DFT results

With r²SCAN, we obtain for orthorhombic VW2B4 (Immm, #71) a volume per atom of 9.3 A^3/atom. When ZrGeTe4 (Cmc21) is measured, the volume is 29.04 Å³/atom (150 K, diffraction). With r2SCAN+rVV10, we obtain for orthorhombic ZrGeTe4 (Cmc2_1, #36) a volume per atom of 30.0 A^3/atom. Calculations on BiBrF2 (C2/m) with optB86b-vdW yield a volume per atom of 22.1 A^3/atom. With r2SCAN+rVV10, we obtain for chalcopyrite-type ZnSnSb2 a volume per atom of 31.1 A^3/atom. Measurements on ErAu (Pm-3m) find a volume of 21.94 Å³/atom (diffraction). With r²SCAN, we obtain for cubic ErAu (Pm-3m, #221) a volume per atom of 22.1 A^3/atom. With r²SCAN, we obtain for tetragonal TaNb4Te4 (I4/m, #87) (non-spin-polarized) a volume per atom of 22.1 A^3/atom. With PBEsol, we obtain for orthorhombic ScPd4PtH4 (Cmmm, #65) a volume per atom of 10.1 A^3/atom. With r2SCAN+rVV10, we obtain for hexagonal CsSb4O6Br (P6/mmm, #191) a volume per atom of 22.8 A^3/atom. Calculations on LuHfPb (P4/nmm) with r²SCAN yield a volume per atom of 25.4 A^3/atom. With r2SCAN+rVV10, we obtain for orthorhombic SnBrF (Pnma, #62) a volume per atom of 23.0 A^3/atom. With r2SCAN+rVV10, we obtain for orthorhombic Tl2HgBr4 (Pbam, #55) a volume per atom of 32.9 A^3/atom. In experiments on AgC5N6H3 (P21/c), the volume is 10.72 Å³/atom (273 K, diffraction). With r2SCAN+D4, we obtain for monoclinic AgC5N6H3 (P2_1/c, #14) a volume per atom of 10.4 A^3/atom. With r²SCAN, we obtain for Mg2Ir3Zn (P63/mmc) a volume per atom of 16.0 A^3/atom. With r²SCAN, we obtain for CsRbSeO4 (P3m1) a volume per atom of 21.0 A^3/atom. With r²SCAN, we obtain for CaPd (Cmcm) a volume per atom of 23.2 A^3/atom. Calculations on tetragonal Bi4MgNb2O12 (I4/mmm, #139) with r²SCAN yield a volume per atom of 13.0 A^3/atom. Calculations on tetragonal Cs2Ti3O7 (P-42_1m, #113) with r²SCAN yield a volume per atom of 19.7 A^3/atom. Experiment gives La3Ni2B2N3 (I4/mmm) a volume of 14.30 Å³/atom (diffraction). With r²SCAN, we obtain for La3Ni2B2N3 (I4/mmm) a volume per atom of 14.1 A^3/atom. Calculations on monoclinic Na3VO4 (C2, #5) with r²SCAN yield a volume per atom of 14.1 A^3/atom. Calculations on trigonal Nb2PH2 (P-3m1, #164) with r²SCAN yield a volume per atom of 11.4 A^3/atom. Measurements on LuCo3B2 (P6/mmm) find a volume of 10.77 Å³/atom (diffraction). Calculations on hexagonal LuCo3B2 (P6/mmm, #191) with PBEsol yield a volume per atom of 10.3 A^3/atom. With HSE06+D3, we obtain for tetragonal ScOI (P4/nmm, #129) a volume per atom of 19.8 A^3/atom. In experiments on SiP2 (Pa-3), the volume is 15.36 Å³/atom (diffraction). With r2SCAN+rVV10, we obtain for orthorhombic SiP2 (Pnma, #62) a volume per atom of 20.6 A^3/atom. Calculations on YSnSi (Cmcm) with r²SCAN yield a volume per atom of 23.3 A^3/atom.